DFT results

| compound | symmetry | system | functional | V/N [Å³/atom] | experiment |
|---|---|---|---|---|---|
| zinc-blende SnGe | - | at 3 GPa | DFT (LDA) | 26.8 | - |
| Sn2Si3Ge5 | I-4m2 | - | DFT-PBEsol | 23.9 | - |
| Hf2SSe3 | C2 | - | MACE-MPA-0 (machine-learned potential) | 33.2 | - |
| H2Se | No. 102 | - | DFT (LDA) | 13.9 | - |
| SrAl2HfO6 | No. 123 | at 1.5 GPa | MACE-MPA-0 (machine-learned potential) | 10.2 | - |
| Ge4Si | No. 12 | (100) biaxial strain, ε = +1.6% | DFT-PBE | 23.8 | - |
| InB3N2As2 | R3m | - | DFT-r2SCAN | 12.4 | - |
| BaSrTiNbO6 | No. 216 | - | DFT-r2SCAN | 12.9 | - |
| Fe2Pt2PdNi | No. 8 | uniaxial [100] strain of +3.6% | EAM (force field) | 12.9 | - |
| Th | No. 225 | fcc (A1) input geometry | DFT-PBEsol | 30.5 | volume = 32.86 Å³/atom (diffraction) |
| 1T-PtSe2 | P-3m1 | - | PBE+D3(BJ) | 19.8 | volume = 20.18 Å³/atom (diffraction) |
| MgCuP | No. 62 | (100) biaxial strain, ε = -1% | SevenNet-l3i5 (machine-learned potential) | 14.8 | - |
| CoCuAl | No. 74 | at 12 GPa | EAM (force field) | 12.6 | - |
| InAl3As4 | No. 10 | at 7.5 GPa | PET-OMAD-S (machine-learned potential) | 17.9 | - |
| MnSi2O5 | No. 15 | - | PBE+U | 10.1 | - |
| HfCoPtSi2 | I-4m2 | - | DFT-PBE | 14.7 | - |
| NaZn2Ge2 | No. 139 | - | DFT-PBEsol | 18.7 | - |
| Cs3ZnCl5 | No. 140 | uniaxial [100] strain of +1% | DFT-PBEsol | 33.4 | unstrained Cs3ZnCl5 (I4/mcm): volume = 34.39 Å³/atom (292 K, diffraction) |
| Ta2NbSi6 | No. 21 | (001) biaxial strain, ε = +1.5% | DFT-PBEsol | 14.7 | - |
| Ti5W3C4 | R3m | -1% biaxial strain in the (0001) plane | PET-MAD-S 1.6 (machine-learned potential) | 12.6 | - |
| WMoSiN | No. 25 | uniaxial [010] strain of +3% | PET-MAD-S 1.6 (machine-learned potential) | 12.9 | - |
| KNaAl2Te4 | No. 97 | uniaxial [001] strain of +1.5% | DFT-r2SCAN | 31.5 | - |
| Re2SSe3 | No. 156 | - | PBE+D3(BJ) | 18.4 | - |
| InGaS2 | P3m1 | - | MACE-MPA-0+D3(BJ) (machine-learned potential) | 24.2 | - |